Formula  Symmetry  System  Method  Result  observed
Fe₂CoPt  Pmmm, no. 47  -  PBEsol  density of states within about 0.2 eV of the Fermi energy 1.081 states/eV per atom; Fermi-surface average of vF 2.928 10⁵ m/s; degree of spin polarisation around EF -52.61 %; maximum site-projected spin moment 2.646 μ_B  -
Ge₃C₂  Cm, no. 8  +1.5% biaxial strain in the (001) plane  PBE  density of states within about 0.2 eV of the Fermi energy 0.221 states/eV per atom; total energy per atom referenced to zero strain 2.403 meV per atom; mean in-plane stress σ∥ (positive = tensile) 2.029 GPa  -
fcc Ni  -  +1.5% biaxial strain in the (001) plane  PBEsol  density of states within about 0.2 eV of the Fermi energy 1.732 states/eV per atom; Fermi-surface average of vF 2.781 10⁵ m/s; degree of spin polarisation around EF -79.58 %; maximum site-projected spin moment 0.717 μ_B  unstrained Ni (Fm-3m): ordered moment = 0.62 μB (for Ni, neutron scattering)
PtCoB₂  I4̄m2, no. 119  +1.5% biaxial strain in the (001) plane  r2SCAN  density of states within about 0.2 eV of the Fermi energy 0.251 states/eV per atom  -
FeN  Fm3̄m, no. 225  on the lattice of VN  PBE  density of states within about 0.2 eV of the Fermi energy 1.178 states/eV per atom; Fermi-surface average of vF 3.251 10⁵ m/s; degree of spin polarisation around EF -49.38 %; maximum site-projected spin moment 2.297 μ_B  -
AuAg  Pm-3m  -  r2SCAN  density of states within about 0.2 eV of the Fermi energy 0.259 states/eV per atom  -
FeBC  P6₃mc, no. 186  +1% biaxial strain in the (11-20) plane  PBEsol  density of states within about 0.2 eV of the Fermi energy 0.391 states/eV per atom; degree of spin polarisation around EF -26.18 %; maximum site-projected spin moment 2.476 μ_B  -
WTiSe₄  P6̄m2, no. 187  -  PBEsol  density of states within about 0.2 eV of the Fermi energy 0.250 states/eV per atom  -